DFT results

crystal	symmetry	case	functional	remark	result	experimental value
TlLiHgTe2	I-4m2	-	DFT-LDA	-	ΔHf -0.42 eV per atom	-
B2 HfRu	-	-1.5% uniaxial strain along [111]	LAK	-	average volume per atom 17.3 Å³/atom	unstrained HfRu (Pm-3m): volume = 16.77 Å³/atom (diffraction)
Ga2SeS	R3m	+1% biaxial strain in the (0001) plane	PET-OMat-S+D3(BJ) (machine-learned potential)	-	average volume per atom 23.3 Å³/atom	-
In5AlP6	Pm	-	MACE-MPA-0 (machine-learned potential)	-	average volume per atom 25.6 Å³/atom	-
Sb6MoO12	R-3	-	DFT (PBEsol)	-	average volume per atom 15.2 Å³/atom	-
K2PdS2	Pbam	-	PET-OMAD-S (machine-learned potential)	without LO-TO splitting	highest phonon wavenumber at q = 0 (without LO–TO splitting) 314 1/cm	-
InAl3P2SbAs	Cm	+2% biaxial strain in the (100) plane, other dimensions held	DFT (PBEsol)	-	computed electronic band gap 0.67 eV	-
SnPb2TeO4Br2	Amm2	-1.2% biaxial strain in the (100) plane	r2SCAN meta-GGA	-	harmonic mean of the directional hole effective masses 1.134 m_e; E_strained − E_unstrained 1.832 meV per atom; average in-plane stress (tensile positive) -1.235 GPa	-
Ba2CuH6	I4/mmm	-	r2SCAN meta-GGA	-	electronic density of states near the Fermi level (within about 0.2 eV) 0.148 states/eV per atom	-
ZnCl2	-	sheet, -0.75% biaxial strain in its plane	HSEsol	-	computed electronic band gap 6.23 eV	-
Fe2Pd9Bi	I4/mmm	-	DFT (PBEsol)	not the ground state	electronic density of states near the Fermi level (within about 0.4 eV) 0.907 states/eV per atom; spin polarisation in the vicinity of the Fermi level -46.44 %; highest spin magnetic moment among all atomic sites 3.393 μB	-
V5CrMn6	Immm	-	MACE-MPA-0 (machine-learned potential)	-	arithmetic mean of the Voigt and Reuss shear moduli 95.69 GPa; VRH Young's modulus 251.0 GPa; ν_VRH 0.312; longitudinal wave speed cL in a polycrystal 6.861 km/s; aggregate shear-wave velocity VS 3.589 km/s; elastic Debye temperature θD 524.2 K	-
NiCo6Al	P4/mmm	-	MACE-MPA-0 (machine-learned potential)	-	arithmetic mean of the Voigt and Reuss shear moduli 86.31 GPa; VRH Young's modulus 224.4 GPa; elastic modulus C11 259.0 GPa; elastic modulus C12 149.1 GPa; elastic modulus C13 157.6 GPa; elastic modulus C33 239.2 GPa	-
PoBiBr	P3m1	-	r2SCAN+D3(BJ)	-	ΔHf -0.60 eV per atom	-
K2BaPtO4	I-4m2	-2% biaxial strain in the (001) plane	r2SCAN meta-GGA	-	reflectance at 589 nm 24.12 %; index of refraction n for 589 nm light 1.376; optical extinction coefficient at a wavelength of 589 nm 1.268; index of refraction n for 193 nm light 2.308; optical extinction coefficient at a wavelength of 193 nm 1.048	-
PbTe	P63/mmc	+2% uniaxial strain along [0001]	TASK	-	median energy of optical transitions 3.342 eV	-
Y2Au3Si	Pmm2	+1.5% biaxial strain in the (100) plane	r2SCAN meta-GGA	-	longest Au bond length in the first coordination shell 3.536 Å; out-of-plane strain normal to (100) -1.453 %	-
GeSn4S7Se3	P3m1	-	PBE0	-	computed electronic band gap 1.37 eV	-
TiTa2Cu	P4mm	-	PET-OMat-S (machine-learned potential)	without LO-TO splitting	highest phonon wavenumber at q = 0 (without LO–TO splitting) 233 1/cm	-
Sr2Pd3AgBi4	P-4m2	-	r2SCAN+rVV10	-	electronic density of states near the Fermi level (within about 0.2 eV) 0.400 states/eV per atom	-
Hf4Ru3Zn	P4/mmm	-	SevenNet-l3i5 (machine-learned potential)	-	elastic modulus C44 35.55 GPa; ν_VRH 0.404; longitudinal wave speed cL in a polycrystal 4.034 km/s; aggregate shear-wave velocity VS 1.620 km/s; elastic Debye temperature θD 210.6 K	-
TlGaSeTe	P-6m2	-	MACE-MPA-0+D3(BJ) (machine-learned potential)	without LO-TO splitting	highest phonon wavenumber at q = 0 (without LO–TO splitting) 258 1/cm	-
TeSe3O8	Pm	-	r2SCAN+D3(BJ)	-	median energy of optical transitions 7.077 eV	-
MgLi2PbS4	I-42m	-	r2SCAN meta-GGA	without LO-TO splitting	highest phonon wavenumber at q = 0 (without LO–TO splitting) 373 1/cm	-